Simulation summary

Y5SiSe5 [C2/m], (100) surface, 12.1 Å film; HSE06 hybrid DFT (remark: doubtful: it includes the strain energy of another functional's geometry); γ_surf: 1.2 J/m^2
monoclinic ordered ZnSe0.5Te0.5 [Cm, #8]; HSE06 hybrid DFT; theoretical Eg: 2.0 eV; vs expt.: ZnSe0.5Te0.5 (alloy, F-43m): band gap 2.3 eV
tetragonal Li2RbF3 [I4/mmm, #139]; DFT (PBEsol) (remark: without LO-TO splitting); maximum zone-center phonon frequency (no LO-TO splitting): 462 cm⁻¹
tetragonal Au4Nb(110) surface [I4/m, #87], 13.5 Å film; r2SCAN meta-GGA; workfunction: 5.1 eV
orthorhombic AlCoNb(010) surface [Pnma, #62], 7.7 Å film; DFT (PBEsol); γ_surf: 2.3 J/m^2
tetragonal CuPdPtHf(100) surface [I-4m2, #119], 7.9 Å film; HSE06 hybrid DFT; density of states within about 0.2 eV of the Fermi energy: 0.649 states/eV per atom
tetragonal Zr3SiO8 [I-42m, #121], substitutional F on the O site (4-fold site), 1 in 32; DFT (PBEsol) (remark: doubtful: the moment doesn't fit the electron count, so bands are partly filled on this k-mesh); net spin magnetization integrated over the cell: 0.677 Bohr magnetons; largest atomic spin magnetic moment: 0.144 Bohr magnetons
orthorhombic Pt2Hf3Sc [Pmc2_1, #26]; PET-OMat-S (machine-learned potential); ΔEf: -0.8 eV/atom
Ti6CoS2 [P31m], neutral S vacancy, 27-atom cell, from the pure elements; PET-OMat-S (machine-learned potential); E_form: 4.3 eV
La2Lu2Co2Sn5 [Cm]; HSE06 hybrid DFT; ΔEf: -0.5 eV/atom
1T-tin(IV) selenide [P-3m1, #164], substitutional Be on the Sn site, 1 in 9; HSE06+D3(BJ); theoretical largest gap near EF: 0.808 eV; theoretical E_LUMO − E_HOMO: 0.000 eV; vs expt.: undoped SnSe2 (1T layered hexagonal (trigonal), P-3m1): band gap 1.0 eV (optical absorption)
hexagonal RhLa2Si3 [P6/mmm, #191], neutral La antisite on the Rh site, 24-atom cell, from the pure elements; r2SCAN meta-GGA; E_form: 3.6 eV
monoclinic Zn4Ag2Ba3(110) surface [C2/m, #12], 8.6 Å film; BEEF-vdW; density of states within about 0.2 eV of the Fermi energy: 0.692 states/eV per atom
rhombohedral ZnPdF6(11-20) surface [R-3, #148], 7.5 Å film; PET-OMat-S+D3(BJ) (machine-learned potential); γ_surf: 0.8 J/m^2
tetragonal Cu2Sr5O8 [I4/mmm, #139]; HSE06 hybrid DFT; theoretical largest gap near EF: 1.961 eV; theoretical E_LUMO − E_HOMO: 1.961 eV
orthorhombic AgCNS, substitutional Bi on the S site, 1 in 8; r2SCAN meta-GGA; unit-cell parameter a: 7.138 Å; b-axis length: 11.36 Å; average distance from the dopant atom to the nearest neighboring atom: 2.231 Å; lattice volume change on a per-atom basis: 3.395 %
trigonal LiRbGeF6(11-20) surface [P312, #149], 5.2 Å film; r2SCAN meta-GGA; ionization energy: 9.5 eV
UFe2B6 [Immm], Se substituting for B (3-fold site), 1 in 18; r2SCAN meta-GGA; density of states within about 0.4 eV of the Fermi energy: 0.526 states/eV per atom; spin polarization near the Fermi level: 18.81 %; net spin magnetization integrated over the cell: 10.19 Bohr magnetons; largest atomic spin magnetic moment: 1.857 Bohr magnetons
cubic Ir12FeMn3 [Im-3m, #229]; SOGGA; theoretical Eg: 0.0 eV
orthorhombic AgPd4Ti3 [Pmma, #51], substitutional Au on the Pd site (site 2 of 2), 1 in 16; r2SCAN meta-GGA; substitution energy E_sub: 0.3 eV
LaYAg2 [Fm-3m]; DFT (PBEsol); elastic constant C44: 25.25 GPa; isotropic Poisson ratio (VRH): 0.359; longitudinal sound speed in the polycrystalline material: 3.531 km s⁻¹; aggregate shear-wave velocity VS: 1.656 km s⁻¹; ΘD (elastic): 190.2 K
tetragonal Cu2HoSi2 [I4/mmm, #139]; HISS; theoretical Eg: 0.0 eV
β-strontium cyanamide(11-20) surface, 3.9 Å film; HSE06 hybrid DFT; ionization energy: 5.6 eV
tetragonal NiPt2Co(100) surface [I4/mmm, #139], 3.8 Å film; r2SCAN+rVV10; workfunction: 5.3 eV
In2Al3As5 [Cm]; DFT (PBEsol); bulk modulus K: 65 GPa
triclinic Ta2MnF12 [P-1, #2], nanosheet, 2 layers; HSE06 hybrid DFT; ionization energy: 9.0 eV
rhombohedral TaHfCN(11-20) surface [R-3m, #166], 7.9 Å film; HISS; workfunction: 3.4 eV
MgYRh [Pnma]; DFT-LDA; density of states within about 0.4 eV of the Fermi energy: 0.528 states/eV per atom
triclinic MnRbI3 [P-1, #2], neutral Li interstitial defect, 30-atom cell, from the pure elements; HSE06 hybrid DFT (remark: doubtful: it includes the strain energy of another functional's geometry); E_form: 0.5 eV
orthorhombic MnSbS2Cl(010) surface [Pnma, #62], 7.5 Å film; DFT (PBEsol) (remark: not the ground state); largest atomic spin magnetic moment: 4.237 Bohr magnetons
tetragonal ordered Sr0.5Ca0.5Ag(110) surface [P4/mmm, #123], 10.6 Å film; HSE06 hybrid DFT; workfunction: 2.6 eV
trigonal ordered Mg1.5Cd0.5Cu3Si [P3m1, #156]; MACE-MPA-0 (machine-learned potential); aggregate shear-wave velocity VS: 2.915 km s⁻¹; ΘD (elastic): 395.4 K